Simulation summary

Within r²SCAN+rVV10, Rb2SnI2Cl2 [I4/mmm] is found to have an enthalpy of formation of -1.53 eV atom⁻¹. Within r²SCAN, Au2Pb [Pbcn] is found to have a theoretical E_gap of 0.00 eV. As measured, it has a band gap of 0 eV (a metal, no gap).